Computed values

## 4H-SiC (space group P6₃mc), Cd(Si) center (site 2 of 2), 1 in every 16 substituted
GGA-PBEsol results
ΔE_sub: 5.7 eV

## LaTaN2O (space group Pmc21)
r²SCAN+D3(BJ) results
calculated widest gap in the density of states around EF: 1.471 eV
calculated energy gap between occupied and unoccupied states: 1.471 eV
observed: LaTaN2O (monoclinic perovskite, C2/m): band gap = 1.95 eV (powder, UV-vis diffuse reflectance)

## Ga₂CuInO₄ (space group C2/m)
r²SCAN results
density of states N(E) averaged over approximately EF ± 0.4 eV: 0.098 states/eV per atom

## SrI₂ (space group R3̄m), isolated sheet, 3-layer
rVV10 results
average electron effective mass: 0.55 mₑ